r2SCAN meta-GGA predicts that cobalt platinum nickel silicide (CoPt₂NiSi₂) [R3m] (at p = 20 GPa) has a unit-cell parameter a of 3.760 Å, a cell parameter along the c axis of 18.47 Å, a mass per unit volume of 12.43 g/cm³, an average nearest-neighbor distance of 2.221 Å, a smallest first-neighbour distance of cobalt of 2.162 Å and a maximum first-shell Co–neighbour separation r_max of 2.277 Å.
r2SCAN meta-GGA gives LaYLuScO6 [R3] a unit-cell parameter a of 5.679 Å, a cell parameter along the c axis of 17.07 Å, a mass per unit volume of 5.681 g/cm³ and an average nearest-neighbor distance of 2.176 Å.
DFT (PBEsol) predicts that BaLiAgGeSe4 [I-4] (+3% uniaxial strain along [001]) has a unit-cell parameter a of 6.947 Å, a cell parameter along the c axis of 8.521 Å, a mass per unit volume of 5.174 g/cm³, an average nearest-neighbor distance of 2.547 Å, a smallest first-neighbour distance of selenium of 2.366 Å and a maximum first-shell Se–neighbour separation r_max of 2.659 Å.
DFT (PBEsol) predicts that Ni2Ge [Pnma] has a unit-cell parameter a of 5.048 Å, a unit cell dimension b of 3.791 Å, a cell parameter along the c axis of 7.186 Å, a mass per unit volume of 9.179 g/cm³ and an average nearest-neighbor distance of 2.360 Å.
DFT (PBEsol) gives Ta4CN3 [R-3m] a unit-cell parameter a of 3.113 Å, a cell parameter along the c axis of 30.48 Å, a mass per unit volume of 15.14 g/cm³, an average nearest-neighbor distance of 2.178 Å, a smallest first-neighbour distance of nitrogen of 2.167 Å and a maximum first-shell N–neighbour separation r_max of 2.262 Å.
DFT (PBEsol) predicts that PbFe2ZrO6 [P4/mmm] (at 6 GPa) has a unit-cell parameter a of 3.669 Å, a cell parameter along the c axis of 7.464 Å, a mass per unit volume of 8.363 g/cm³, an average nearest-neighbor distance of 1.989 Å and an average of the 12 shortest interatomic distances from the Zr site of 2.458 Å.
As measured, CuZn2GaS4 (I-42m) has a = 5.363, c = 10.587 Å (299 K, diffraction). DFT (PBEsol) gives stannite-type CuZn₂GaS₄ a unit-cell parameter a of 5.336 Å, a cell parameter along the c axis of 10.62 Å, a mass per unit volume of 4.308 g/cm³ and an average nearest-neighbor distance of 2.294 Å.
DFT (PBEsol) gives manganese cobalt copper antimonide (Mn₂CoCuSb₂) [P4̄m2] a unit-cell parameter a of 4.120 Å, a cell parameter along the c axis of 5.926 Å, a mass per unit volume of 7.855 g/cm³, an average nearest-neighbor distance of 2.514 Å, a smallest first-neighbour distance of cobalt of 2.501 Å and a maximum first-shell Co–neighbour separation r_max of 2.502 Å.
rev-vdW-DF2 predicts that PbGe2SnTe5 [P3m1] (P3m1 order with 20% unlike pairs) has a unit-cell parameter a of 4.274 Å, a cell parameter along the c axis of 17.21 Å, a mass per unit volume of 6.764 g/cm³ and an average nearest-neighbor distance of 2.969 Å.
rev-vdW-DF2 predicts that CaInNH₂ [P6̄m2] (at p = 1 GPa) has a unit-cell parameter a of 3.522 Å, a cell parameter along the c axis of 8.772 Å, a mass per unit volume of 3.011 g/cm³, an average nearest-neighbor distance of 2.187 Å, a smallest first-neighbour distance of calcium of 2.329 Å and a maximum first-shell Ca–neighbour separation r_max of 2.329 Å.
rev-vdW-DF2 gives iron tantalum sulfide (FeTaS₄) [P6̄m2] a unit-cell parameter a of 3.247 Å, a cell parameter along the c axis of 11.64 Å, a mass per unit volume of 5.704 g/cm³ and an average nearest-neighbor distance of 2.376 Å.
DFT (PBE) predicts that gallium aluminum phosphide (GaAlP₂) [P3m1] has a unit-cell parameter a of 3.884 Å, a cell parameter along the c axis of 12.78 Å, a mass per unit volume of 3.156 g/cm³ and an average nearest-neighbor distance of 2.382 Å.
DFT (PBEsol) predicts that indium gallium aluminum antimonide (InGaAl₂Sb₄) [Pmm2] (at p = 3 GPa) has a unit-cell parameter a of 4.339 Å, a unit cell dimension b of 8.697 Å, a cell parameter along the c axis of 6.104 Å, a mass per unit volume of 5.231 g/cm³, an average nearest-neighbor distance of 2.630 Å and a smallest first-neighbour distance of antimony of 2.599 Å.
DFT (PBEsol) gives a 2D slab of TiNI (uniaxial strain εxx = +2%, x ∥ shortest lattice vector) a unit-cell parameter a of 3.563 Å, a unit cell dimension b of 3.924 Å, an average nearest-neighbor distance of 2.269 Å, a z_max − z_min of the atomic positions of 5.705 Å, a smallest first-neighbour distance of nitrogen of 1.996 Å and a maximum first-shell N–neighbour separation r_max of 2.031 Å.
DFT (PBE) predicts that the Tm-Fe-Al compound TmFe₆Al₆ [Immm] has a unit-cell parameter a of 4.977 Å, a unit cell dimension b of 8.474 Å and a cell parameter along the c axis of 8.609 Å.
DFT (PBEsol) predicts that InGaTe2 [I4/mcm] has a unit-cell parameter a of 8.262 Å, a cell parameter along the c axis of 6.679 Å, a mass per unit volume of 6.406 g/cm³, an average nearest-neighbor distance of 2.828 Å, a smallest first-neighbour distance of tellurium of 2.657 Å and a maximum first-shell Te–neighbour separation r_max of 2.657 Å.